Simulation summary

[PBEsol+DMFT at 600 K with a fixed double counting, paramagnetic] FeGe₂ (iron germanide) [I4/mcm, No. 140], double counting: fixed, bands: pbesol, kelvin: 600: DMFT bandgap Eg in the PM phase = 0.0 eV, m*/m_DFT from DMFT = 2.60, coefficient of the T-linear electronic heat capacity per formula unit in DMFT = 32.7 mJ/(mol K²), largest long-time local moment (z component, paramagnetic DMFT) = 0.90 μ_B, largest DMFT instantaneous on-site magnetic moment (z component) = 1.90 μ_B [measured: FeGe2 (I4/mcm): band gap 0 eV (metallic, no gap)]
[PBEsol+DMFT at 600 K with a fixed double counting, paramagnetic] ZrNb₂Fe₄Si (zirconium niobium iron silicide) [R3m, No. 160], double counting: fixed, bands: pbesol, kelvin: 600: DMFT bandgap Eg in the PM phase = 0.0 eV, m*/m_DFT from DMFT = 1.95, coefficient of the T-linear electronic heat capacity per formula unit in DMFT = 76.7 mJ/(mol K²), largest long-time local moment (z component, paramagnetic DMFT) = 0.90 μ_B, largest DMFT instantaneous on-site magnetic moment (z component) = 1.96 μ_B